PbCdSSe (space group P4/mmm) | MACE-MPA-0 (machine-learned potential) | volume: 25.6 Å3/atom
BaSc2SnO6 (space group R32) | GGA-PBEsol | volume: 13.3 Å3/atom
rock salt YSb (space group Fm3̄m, no. 225) | GGA-PBEsol | volume: 28.6 Å3/atom [experiment: volume 29.28 Å³/atom (diffraction)]
NbTiCN (space group P3m1, no. 156) | GGA-PBEsol | volume: 10.5 Å3/atom
In₄ZnMgO₈ (space group F4̄3m, no. 216) | GGA-PBE | volume: 13.2 Å3/atom
Mo4Se7Te (space group Pm), +3% biaxial strain in the (001) plane | GFN1-xTB (tight binding) (remark: doubtful: it relaxed to a cell whose proportions differ from the given one's by over 8%) | volume: 21.2 Å3/atom
Al₂SeS (space group P6̄m2, no. 187) | CHGNet 0.3.0+D3(BJ) (machine-learned potential) | volume: 21.7 Å3/atom
Sn₂Cd₃Pt₃ (space group Pmm2, no. 25), +1% (001) biaxial strain | GGA-PBE | volume: 21.4 Å3/atom
CuAuCs₂O₂ (space group C2/m, no. 12) | GGA-PBEsol | volume: 27.4 Å3/atom
corundum-type In₂O₃ (space group R3̄c, no. 167), +1% (112̄0) biaxial strain | GGA-PBEsol | volume: 12.9 Å3/atom [experiment: unstrained In2O3 (R-3c): volume 12.61 Å³/atom (diffraction)]
Al₂BaTe₄ (space group I422, no. 97) | GGA-PBEsol | volume: 34.0 Å3/atom [experiment: Al2BaTe4 (P4/nbm): volume 34.77 Å³/atom (diffraction)]
Ni₆FeMn (space group P4/mmm, no. 123), +1% (001) biaxial strain | MACE-MPA-0 (machine-learned potential) | volume: 11.4 Å3/atom
Ge4S2SeTe (space group Pm), Pm order with 22% unlike pairs | rev-vdW-DF2 | volume: 23.4 Å3/atom
SnSi₃ (space group P3m1, no. 156) | PET-MAD-S 1.6 (machine-learned potential) | volume: 23.6 Å3/atom
Ir₂Cr₁₅Tb₂ (space group R3̄m, no. 166) | GGA-PBE | volume: 13.8 Å3/atom
Al₄PAs₃ (space group Cm, no. 8), Cm-ordered, unlike-pair fraction 46% | PET-OMAD-S (machine-learned potential) | volume: 22.2 Å3/atom
IrOS (space group Cmmm) | MACE-MPA-0 (machine-learned potential) | volume: 14.3 Å3/atom
Sn₂Cu₂Au₃Ag (space group Pm, no. 6), -1.5% (001) biaxial strain | GGA-PBE | volume: 18.6 Å3/atom
LiCH₃O₃ (space group Pna2₁, no. 33) | MACE-MPA-0+D3(BJ) (machine-learned potential) | volume: 10.0 Å3/atom
Co₂TiZrAs₂ (space group P4̄m2, no. 115) | r2SCAN meta-GGA | volume: 15.4 Å3/atom
Ti₂Sr₂As₂OF₂ (space group I4/mmm, no. 139) | BLYP | volume: 18.9 Å3/atom
TaSi2C3 (space group P3m1) | PET-MAD-S 1.6 (machine-learned potential) | volume: 11.6 Å3/atom
Hf₂N₂O (space group I4/mmm, no. 139), under an applied pressure of 4.5 GPa | GGA-PBEsol | volume: 16.6 Å3/atom
PbZnSeTe (space group P3m1) | GGA-PBE | volume: 33.2 Å3/atom